DFT results

monoclinic BeNd2O4 (space group P21/c) | r2SCAN | volume 12.2 Å³ per atom
rhombohedral Al6GaK (space group R-3m) | r2SCAN | volume 23.4 Å³ per atom
ReO3 (space group P6/mmm) | r2SCAN | volume 14.4 Å³ per atom [observed: ReO3 (Pm-3m): volume = 13.02 Å³/atom (diffraction)]
cubic cadmium(II) telluride (space group Pa-3) | r2SCAN+rVV10 | volume 31.4 Å³ per atom [observed: CdTe (F-43m): volume = 34.01 Å³/atom (diffraction)]
monoclinic V2RhIn5Zn4O18 (space group C2/m) | HSE06 | volume 11.6 Å³ per atom
Mg2ZnN2 (space group P63/mmc) | r2SCAN | volume 12.2 Å³ per atom
ThSi2-type YSi2 (space group I41/amd) | PBEsol | volume 18.7 Å³ per atom [observed: YSi2 (P6/mmm): volume = 17.71 Å³/atom (diffraction)]
cubic ZnZr3 (space group Pm-3m) | r2SCAN+rVV10 | volume 20.2 Å³ per atom
orthorhombic tin hexathiohypodiphosphate (space group Cmc21) | HSEsol | volume 25.5 Å³ per atom [observed: Sn2P2S6 (P21/c): volume = 22.66 Å³/atom (diffraction)]
rhombohedral Os2PoTe3 (space group R-3) | r2SCAN+rVV10 | volume 22.7 Å³ per atom
tetragonal PdLaO2 (space group I4/mcm), spin-unpolarized | r2SCAN | volume 15.2 Å³ per atom
RbLiMg5Zn2Te8 (space group Cm) | HSEsol | volume 37.6 Å³ per atom